First-principles data

cubic BCRh6Sm2 (Fm-3m) by MACE-MPA-0 (machine-learned potential) -> ΔE_f -0.64 eV/atom
rhombohedral BiSiTe3 (R-3) by r2SCAN+D3(BJ)-ATM -> ΔE_f -0.22 eV/atom
trigonal Al3Ga2InN6 (P3m1) by PET-OMat-S (machine-learned potential) -> ΔE_f -0.84 eV/atom
tetragonal Al3Rh2Ti (P4/mmm) by PET-OMat-S (machine-learned potential) -> ΔE_f -0.84 eV/atom
rhombohedral Cs3F3O3W (R3) by DFT (LDA) -> ΔE_f -2.80 eV/atom
trigonal S2SeY3 (P-3m1) by DFT (r2SCAN) -> ΔE_f -2.21 eV/atom
tetragonal GaMoRh6 (P4/mmm) by hybrid DFT (HSE06) -> ΔE_f -0.44 eV/atom
tetragonal AlGaSrTe4 (P4/nbm) by MS-PBEl -> ΔE_f -0.85 eV/atom
tetragonal Ag4Co (I4/m) by DFT-PBEsol -> ΔE_f 0.28 eV/atom
trigonal AlAs2Ga5Sb4 (P3m1) by hybrid DFT (HSE06) -> ΔE_f -0.17 eV/atom
orthorhombic CN3Nb2Ti2 (Imm2) by rSCAN (remark: doubtful: it includes the strain energy of another functional's geometry) -> ΔE_f -1.37 eV/atom
tetragonal Cl4Li2Zn (P-42m) by PET-OMAD-S+D3(BJ) (machine-learned potential) -> ΔE_f -1.61 eV/atom
Mg2Zr2Au2AgZn (P-4m2) by hybrid DFT (HSE06) -> ΔE_f -0.43 eV/atom
orthorhombic S2Si by HSE06+D3(BJ) (remark: doubtful: it includes the strain energy of another functional's geometry) -> ΔE_f -0.83 eV/atom [experiment: formation enthalpy -250 kJ/mol (298 K, thermochemical tables)]
trigonal Al8LuZr3 (P3m1) by PET-OMat-S (machine-learned potential) -> ΔE_f -0.52 eV/atom
Ba2TlInSb2 (Cm) by rev-vdW-DF2 -> ΔE_f -0.70 eV/atom
tetragonal Al5NiRh4 (P4/m) by DFT-PBEsol -> ΔE_f -0.99 eV/atom
orthorhombic AuKS (Pnma) by PET-OMAD-S (machine-learned potential) -> ΔE_f -0.73 eV/atom
Ba4Pd4TeSe3 (Imm2) by SevenNet-0 (machine-learned potential) -> ΔE_f -1.21 eV/atom
monoclinic AlZn2 (C2/m) by N12 -> ΔE_f 0.03 eV/atom
trigonal S7SeSn3Zr (P3m1) by r2SCAN+rVV10 -> ΔE_f -0.89 eV/atom
monoclinic Hf2S2Se4Ti (C2/m) by rev-vdW-DF2 (remark: doubtful: it includes the strain energy of another functional's geometry) -> ΔE_f -1.46 eV/atom
Cd2TlPN4 (Pmn21) by DFT (LDA) (remark: doubtful: it includes the strain energy of another functional's geometry) -> ΔE_f -0.12 eV/atom
rhombohedral ordered Ba0.5Ca0.5F (R-3m) by DFT-PBEsol -> ΔE_f -2.90 eV/atom
NbMoCN (P-6m2) by PET-OMat-S (machine-learned potential) -> ΔE_f -0.39 eV/atom
trigonal HfSSe3Sn (P3m1) by rev-vdW-DF2 -> ΔE_f -0.90 eV/atom
orthorhombic ITeY (Pmmn) by r2SCAN+rVV10 -> ΔE_f -1.80 eV/atom
orthorhombic ordered Al0.75Ga0.25P0.25As0.25Sb0.5 (Amm2) by PET-OMAD-S (machine-learned potential) -> ΔE_f -0.24 eV/atom
monoclinic Br4Fr2ILi3 (Cm) by PET-MAD-S 1.6+D3(BJ) (machine-learned potential) -> ΔE_f -1.91 eV/atom
MgAs3P (Pc) by hybrid DFT (HSE06) -> ΔE_f -0.30 eV/atom
MgTaNi2 (P4/mmm) by DFT-PBEsol -> ΔE_f -0.19 eV/atom
trigonal Br6CsHgY (P312) by PET-OMAD-S+D3(BJ) (machine-learned potential) (remark: doubtful: it relaxed to a cell whose proportions differ from the given one's by over 8%) -> ΔE_f -1.62 eV/atom